{"compound": "SnZnNa2O4", "space_group": "C2221", "method": "GGA-PBEsol", "calculated band gap [eV]": 1.70}
{"compound": "WNb4Si5", "space_group": "R-3m", "system": "cell parameters taken from Hf4WSi5", "method": "GGA-PBEsol", "calculated band gap [eV]": 0.00}
{"compound": "wurtzite boron nitride", "system": "-3% isotropic strain within the (10-10) plane", "method": "non-SCC DFTB (tight binding)", "remark": "without LO-TO splitting", "highest-frequency Γ mode without LO–TO splitting [cm-1]": 1042, "measured": "unstrained BN (hexagonal, AA' stacking, P63/mmc): highest zone-centre phonon 1366 cm⁻¹ (Raman spectroscopy)"}
{"compound": "Co4GaGe3", "space_group": "Pmc21", "system": "at 1.5 GPa", "method": "GGA-PBE", "volume [Å³ per atom]": 13.2}
{"compound": "Al2GaSc2N5", "space_group": "R-3m", "system": "cell parameters taken from Sc2InAl2N5", "method": "LDA", "hole effective mass m_h* harmonically averaged over directions [m₀]": 0.634}
{"compound": "AlGaInP3", "space_group": "P3m1", "method": "GW (G₀W₀@PBE)", "calculated band gap [eV]": 1.79}
{"compound": "Pb2ZrSnO6", "space_group": "Pmm2", "system": "+1% biaxial strain in the (001) plane", "method": "GGA-PBE", "effective mass of electrons [m₀]": 0.45}
{"compound": "PbHgTe2", "space_group": "R-3m", "system": "at 2 GPa", "method": "r²SCAN", "density of states within about 0.2 eV of the Fermi energy [states/eV per atom]": 0.323, "⟨v_F⟩ [10⁵ m/s]": 6.632}